compound, symmetry, case, functional, remark, result, experiment
YSiGeNbO8, #119, -, HSE06 hybrid DFT, -, calculated band gap 4.6 eV, -
Mg5Sn2O7, #12, -, r2SCAN meta-GGA, -, calculated smallest direct gap 1.533 eV, -
Cu, Fm-3m, -, DFT (PBE), -, elastic constant C44 79.86 GPa; Poisson's ratio (Hill average) 0.349; longitudinal speed of sound in a polycrystal 4.882 km/s; transverse speed of sound in a polycrystal 2.352 km/s; elastic Debye temperature 345.5 K, "C44 = 75 GPa (from elastic measurements), Poisson's ratio = 0.326, longitudinal speed of sound = 5.01 km/s (approximate), transverse speed of sound = 2325 m/s (fcc), Debye temperature = 345 K (calorimetric)"
WReO6, #51, "ε_[100] = +1%, uniaxial", r2SCAN meta-GGA, -, calculated band gap 0.0 eV, -
ordered Sn0.5Si0.5O2, #82, -, PBE+D3(BJ), -, electron effective mass 0.61 m_e, -
magnesium selenide, #186, "[11-20], [1-100] shear strain component = +2.4%", DFT (PBE), -, hole mass (harmonic mean over directions) 0.785 m_e; energy relative to the unstrained cell 0.821 meV/atom; shear stress 0.412 GPa, -
MnCoPtNi, Pmmm, -, DFT (PBE), -, formation energy -0.2 eV/atom, -
Ge2SbInTe5, P3m1, -, rSCAN, doubtful: it includes the strain energy of another functional's geometry, formation energy -0.1 eV/atom, -
LaRh2InSn, I4mm, -, MACE-MPA-0 (machine-learned potential), -, formation energy -0.6 eV/atom, -
hcp Y, P63/mmc, -, revPBE, -, "density of states within about 0.2 eV of the Fermi level 2.009 states/eV per atom; Drude plasma energy (mean over directions) 3.866 eV; Drude plasma energy (in the basal plane) 3.242 eV; Drude plasma energy (along c) 4.880 eV; resistivity times mean free path, ρλ (mean over directions) 10.54 10⁻¹⁶ Ω m²; resistivity times mean free path, ρλ (in the basal plane) 15.27 10⁻¹⁶ Ω m²", -
TaMo2B6, #191, "[11-20], [1-100] shear strain component = +4.5%", SCAN, -, density of states within about 0.2 eV of the Fermi level 0.439 states/eV per atom, -
ScBN2, #160, -, RPBE, doubtful: it includes the strain energy of another functional's geometry, formation energy -0.5 eV/atom, -
Ru3Pt, Pm-3m, -, DFT (PBE), -, elastic constant C44 227.3 GPa; Poisson's ratio (Hill average) 0.239; longitudinal speed of sound in a polycrystal 6.142 km/s; transverse speed of sound in a polycrystal 3.597 km/s; elastic Debye temperature 490.6 K, -
HfGe2TiO8, #12, cell parameters taken from HfZr2TiO8, DFT (PBEsol), -, lowest optical phonon at the zone centre (negative if imaginary) -144.9 cm⁻¹, -
NiPt, R-3m, -, LDA (VWN), -, magnetic moment 0.5 μB/atom, "NiPt (disordered, Fm-3m): saturation moment per atom = 0.25 μB (disordered, vibrating sample magnetometer)"
Ti3Mo3Al2C4, #156, at 5 GPa, LAK, -, calculated band gap 0.0 eV, -
Cd2GeSiN4, #7, -, HSE06@PBE, -, calculated band gap 2.3 eV, -
GaSBr, -, 2D slab, DFT (PBE), -, electron affinity 4.7 eV, -
TiIrPd2Si4, Pm, +1% biaxial strain in the (001) plane, DFT (PBEsol), -, "density of states within about 0.2 eV of the Fermi level 0.292 states/eV per atom; energy relative to the unstrained cell 2.298 meV/atom; mean in-plane stress, positive in tension 2.600 GPa", -
Y2AsPSe8, #119, -, LAK, -, volume 29 Å³/atom, -
Pb3Ti2SnO9, #8, -, revPBE, doubtful, electron effective mass 1.47 m_e, -
4H-silicon carbide, -, "+2% strain along the [11-20] axis, no transverse cell relaxation", GFN1-xTB (tight binding), without LO-TO splitting, highest zone-center phonon 745 cm-1, "unstrained SiC (3C (zinc blende), F-43m): highest zone-centre phonon = 797.5 cm⁻¹ (292 K, FTIR reflectance)"
InBN2, #115, "ε_[110] = +1.5%, uniaxial", DFT-LDA, -, lowest optical phonon at the zone centre (negative if imaginary) 252.8 cm⁻¹, -
Ga3TeSeS, -, 2D slab, DFT (PBEsol), -, electron affinity 3.8 eV, -
Ni7Ru, #229, cell parameters taken from Fe7Ru, DFT (PBEsol), -, magnetic moment 0.6 μB/atom, -
PbSrSn2O6, P4/mmm, -, r2SCAN meta-GGA, doubtful, hole mass (harmonic mean over directions) 1.339 m_e, -
Pb2TiSnO6, #160, cell parameters taken from Pb2ZrSnO6, DFT (PBE), -, calculated band gap 2.2 eV, -
MgZnIn4O8, #216, -, DFT (PBE), -, calculated smallest direct gap 1.482 eV, -
Sc2InAl2N5, #71, -, r2SCAN meta-GGA, -, formation energy -1.3 eV/atom, -
ordered K0.5Na0.5F, #166, -, HSE06@PBE, -, calculated band gap 8.3 eV, -
Mn3Ni6InGa2, #164, "+2.4% equibiaxial strain in (0001), other strain components zero", DFT (PBE), -, "density of states within about 0.4 eV of the Fermi level 0.698 states/eV per atom; spin polarisation near the Fermi level -28.91 %; largest spin moment on one atom 3.463 μB; energy relative to the unstrained cell 15.40 meV/atom; mean in-plane stress, positive in tension 7.517 GPa", -
ordered Ge0.5Si0.5O2, #20, -, DFT (PBEsol), -, lattice constant a 7.060 Å; lattice constant b 7.065 Å; lattice constant c 7.000 Å; density 3.133 g/cm³; mean distance to the nearest neighbour 1.649 Å; shortest distance from Ge to its first shell of neighbours 1.743 Å, -